Calculated properties

With r2SCAN meta-GGA, we obtain for O substituting for N (next to 2 Ge and 1 Si) in Ge5SiN8 (space group I-4) (12.5% O) a lattice parameter a of 6.942 Å, a unit-cell parameter c of 6.601 Å, a mean distance between the dopant and its 3 nearest neighbours of 1.946 Å and a ΔV/V (per-atom volumes) of 3.330 %.

With PBE0, we obtain for carbon substituting for nitrogen (site 5 of 6) in trigonal Ga2AlN3 (space group P3m1) (dopant: C, 16.7%) a computed ε(lowest unoccupied) − ε(highest occupied) of 0.000 eV.

Calculations on zinc substituting for aluminum in 211 MAX phase Nb2AlC (substituted fraction x = 1/8) with DFT (PBE) yield a substitution energy of 0.66 eV.

Calculations on a neutral vacancy on the molybdenum sublattice in orthorhombic NbMo (space group Cmmm) ((100) biaxial strain ε = -1.5%, 32-atom cell, Nb-rich limit) with MACE-MPA-0 (machine-learned potential) yield a defect formation enthalpy ΔH_f of 2.85 eV.

Calculations on a neutral hydrogen interstitial defect in trigonal WN (tungsten mononitride) (space group P3m1) (N-rich limit, 36-atom supercell) with PET-OMat-S (machine-learned potential) yield a defect formation enthalpy ΔH_f of 0.12 eV.

Calculations on orthorhombic Ag2Ta2S3Te3 (space group Amm2) with DFT (PBE) yield a lattice parameter a of 8.398 Å, a b-axis length of 3.546 Å and a unit-cell parameter c of 15.13 Å.

With PET-OMat-S (machine-learned potential), we obtain for B substituting for P in pyrite-type SiP2 (space group Pa-3) (1 in 16) a substitution energy of 1.64 eV.

Calculations on triclinic B2NAs (space group P1) with r2SCAN+D3(BJ) yield a density of electronic states g(E) within roughly 0.4 eV on either side of the Fermi level of 0.151 states/eV per atom.

With DFT (PBEsol), we obtain for a neutral vacancy on the germanium sublattice (site 3 of 3) in orthorhombic Si2CGe (space group Pmm2) (32-atom supercell, elemental reference states) (remark: doubtful) a defect formation enthalpy ΔH_f of 1.05 eV.

Calculations on the (010) surface of YScInN3 (space group Imm2) (7.1 Å film) with DFT (PBE) yield an ionization energy of 3.88 eV.

Calculations on a neutral titanium-on-tungsten antisite (site 1 of 2) in orthorhombic TiW2HfSi4 (space group Pmm2) (32 atoms/cell) with revPBE yield a density of electronic states g(E) within roughly 0.4 eV on either side of the Fermi level of 0.507 states/eV per atom.

With PBE+D3(BJ), we obtain for rhombohedral SbGaSe2Te (space group R3m) a DOS at E_F of 0.145 states/eV per atom.

With BLYP, we obtain for the monoclinic KCu3S2 (100) surface (space group C2/m) (thickness t = 19.8 Å) (remark: doubtful: it includes the strain energy of another functional's geometry) a surface energy per unit area of 0.36 J m⁻².

Calculations on Sb substituting for Sn (next to 4 Si) in Sn2Ge3Si7 (space group P3m1) (1 in 6) with vdW-DF2 (remark: doubtful: it includes the strain energy of another functional's geometry) yield a substitution energy of 0.59 eV.

Calculations on the orthorhombic ordered Hf0.5Ti0.5Si2 (010) surface (space group Amm2) (thickness t = 3.6 Å) with RPBE yield a density of electronic states g(E) within roughly 0.2 eV on either side of the Fermi level of 0.928 states/eV per atom.

With DFT (PBEsol), we obtain for rhombohedral ordered Au5Sb0.5As0.5 (space group R32) (remark: doubtful: the cell and its end members may not have kept one structure) a mixing enthalpy with respect to R32 Au5Sb and R32 Au5As of 0.466 meV per atom.

Calculations on a neutral Cu interstitial in H6AlO4Cl (space group C2/c) (48-atom cell) with DFT (PBEsol) yield a largest displacement of a host atom of 0.575 Å.

Calculations on orthorhombic ordered W0.5Mo0.5N (space group Pmn21) with DFT (PBEsol) yield a lattice parameter a of 2.835 Å, a b-axis length of 11.40 Å and a unit-cell parameter c of 4.912 Å.

Calculations on gallium substituting for indium in tetragonal In2AlP3 (space group I-4m2) (substituted fraction x = 1/10) with HSE06@PBE yield a computed widest DOS gap near the Fermi level E_F of 2.162 eV and a computed ε(lowest unoccupied) − ε(highest occupied) of 2.162 eV.

With LAK, we obtain for the rhombohedral Ag3AuS2 (0001) surface (space group R32) (thickness t = 11.0 Å) an EA of 4.86 eV.

Calculations on zirconium substituting for titanium in dolomite-type BaB2TiO6 (substituted fraction x = 1/4) with HSE06 hybrid DFT yield a computed widest DOS gap near the Fermi level E_F of 4.295 eV and a computed ε(lowest unoccupied) − ε(highest occupied) of 4.295 eV.

Experiment gives Ga0.75Al0.25N (alloy) an optical gap of 4.2 eV (film, nanostructure, 10 K, approximate absorption edge, waveguide layer in GaN quantum dot heterostructure, photoluminescence excitation). With HSE06@PBE, we obtain for monoclinic ordered Ga0.75Al0.25N (space group Cm) a computed E_g of 3.49 eV.

Calculations on ScGeBiTe4 (space group R3m) with r2SCAN meta-GGA yield a directionally averaged hole effective mass (harmonic mean) of 0.336 mₑ.

With DFT (PBE), we obtain for orthorhombic PdPtCd4Zn2 (space group Pmm2) a lattice parameter a of 3.067 Å, a b-axis length of 4.612 Å and a unit-cell parameter c of 10.12 Å.

With DFT-LDA, we obtain for Ta3AlC2 MAX phase a density of electronic states g(E) within roughly 0.4 eV on either side of the Fermi level of 0.197 states/eV per atom.

Experimentally, the (001) surface of TiO2 (P42/mnm) has an ionisation energy of 7.57 eV (single crystal, (001) face, UPS work function plus XPS valence-band edge). With r2SCAN meta-GGA, we obtain for the rutile titania (001) surface (thickness t = 7.4 Å) an ionization energy of 5.95 eV.

Calculations on monoclinic ordered PbS0.8Se0.2 (space group C2/m) with PET-OMat-S (machine-learned potential) yield a ΔH_f of -0.55 eV atom⁻¹.

With SevenNet-l3i5 (machine-learned potential), we obtain for the (001) surface plane of cubic IrSi (iridium monosilicide) (space group P213) (thickness t = 9.5 Å) a surface energy per unit area of 0.91 J m⁻².

Calculations on a neutral vacancy on the arsenic sublattice (next to 4 Al) in monoclinic ordered In0.4Al0.6As (space group Cm) (30 atoms/cell) with DFT (PBEsol) (remark: doubtful) yield a total magnetization of the cell of 0.362 μ_B and a largest atomic spin magnetic moment of 0.037 μ_B.

Calculations on a sheet of Sn2Si2S2Te5Se with DFT (PBEsol) (remark: doubtful) yield an E_vac − E_F of 5.06 eV.

Experiment gives MnCoSi (Pnma) a volume of 12.27 Å³/atom (diffraction). Calculations on orthorhombic MnCoSi (space group Pnma) with DFT (PBEsol) yield a cell volume per atom of 11.4 Å³ per atom.

Calculations on orthorhombic MnFe2NiB2 (space group Fmm2) with optB88-vdW yield a density of electronic states g(E) within roughly 0.4 eV on either side of the Fermi level of 0.712 states/eV per atom, an electron spin polarization in an energy window around E_F of 6.35 % and a largest atomic spin magnetic moment of 2.096 μ_B.